Within r2SCAN meta-GGA, cadmium hexafluorozirconate (CdZrF$_6$) in Fm$\bar{3}$m, cubic is found to have an electric field gradient V$_{zz}$ at Cd of 0.00 ×10²¹ V/m², an electric field gradient V$_{zz}$ at Zr of 0.00 ×10²¹ V/m², an electric field gradient V$_{zz}$ at F of 6.87 ×10²¹ V/m² and a (V$_{xx}$ − V$_{yy}$)/V$_{zz}$ at the F site of 0.00.
K$_3$LiPb$_2$O$_6$ in C2/m, monoclinic was studied in r2SCAN meta-GGA, where its E(VB) − E(VB−1) equals 0.00 eV.
Within r2SCAN meta-GGA, Zr4Ni2Al5 in P2/m is found to have an intraband plasma frequency of 3.11 eV, a root mean square (RMS) electron velocity on the Fermi surface of 3.71 ×10⁵ m/s, a λ × ρ$_0$ of 20.4 ×10⁻¹⁶ Ω m², a lowest Drude plasma frequency of 2.41 eV, a Drude plasma energy (maximum over directions) of 3.75 eV and a figure of merit ρλ along the optimal transport axis of 14.9 ×10⁻¹⁶ Ω m².
RbUTaS$_6$ in P312, trigonal was studied in r2SCAN+rVV10, where its electric field gradient V$_{zz}$ at Rb equals -2.80 ×10²¹ V/m², its (V$_{xx}$ − V$_{yy}$)/V$_{zz}$ at the Rb site equals 0.00, its magnitude of the Rb quadrupole coupling constant equals 9.03 MHz, its highest nuclear quadrupole resonance frequency of rubidium equals 4.51 MHz, its electric field gradient V$_{zz}$ at U equals -4.38 ×10²¹ V/m² and its (V$_{xx}$ − V$_{yy}$)/V$_{zz}$ at the U site equals 0.00.
In experiments on Sr3SbN (Pm-3m), the optical gap is 1.15 eV (at an unstated temperature, by diffuse reflectance, on a powder). antiperovskite Sr3SbN in Pm-3m was studied in GW (G0W0@r2SCAN), where its computed E$_{gap}$ equals 1.17 eV.
TaNb$_2$Ru$_5$B$_2$ in P4/mbm, tetragonal was studied in r2SCAN meta-GGA, where its electric field gradient V$_{zz}$ at Ta equals -10.3 ×10²¹ V/m², its (V$_{xx}$ − V$_{yy}$)/V$_{zz}$ at the Ta site equals 0.00, its magnitude of the Ta quadrupole coupling constant equals 793 MHz, its highest nuclear quadrupole resonance frequency of tantalum equals 170 MHz, its electric field gradient V$_{zz}$ at Nb equals -5.45 ×10²¹ V/m² and its (V$_{xx}$ − V$_{yy}$)/V$_{zz}$ at the Nb site equals 0.60.
Ba$_2$SrGe$_2$ in C2/c, monoclinic was studied in r2SCAN meta-GGA, where its elastic constant C$_{44}$ equals 17.8 GPa, its elastic constant C$_{55}$ equals 18.9 GPa, its elastic constant C$_{66}$ equals 21.0 GPa, its elastic constant C$_{15}$ equals -10.4 GPa, its elastic constant C$_{25}$ equals -4.9 GPa and its elastic constant C$_{35}$ equals 3.6 GPa.
Within r2SCAN meta-GGA, ErMn$_4$Al$_8$ in I4/mmm, tetragonal is found to have a net magnetisation without the 4f contribution of 0.00 μB per formula unit.